{"compound": "K", "system": "(001) film, about 8 Å thick, with Li for the outermost K", "method": "DFT-PBEsol", "remark": "doubtful", "density of electronic states g(E) within roughly 0.2 eV on either side of the Fermi level [states/eV per atom]": 0.923}
{"compound": "C4 Nb1 Ta2 Ti1", "space_group": "R3m", "system": "Mg_{Ti} center, 1 in every 4 substituted", "method": "PET-OMat-S (machine-learned potential)", "substitutional energy [eV]": 3.0}
{"compound": "carbon", "space_group": "R-3m", "method": "rev-vdW-DF2", "average volume per atom [Å3/atom]": 9, "measured": "C (Fd-3m): volume 5.67 Å³/atom (303 K, diffraction)"}
{"compound": "Si6 Ta2 W1", "space_group": "C222", "system": "(0 0 1) surface plane, slab thickness = 19.6 Å", "method": "DFT-r2SCAN", "density of electronic states g(E) within roughly 0.2 eV on either side of the Fermi level [states/eV per atom]": 0.460}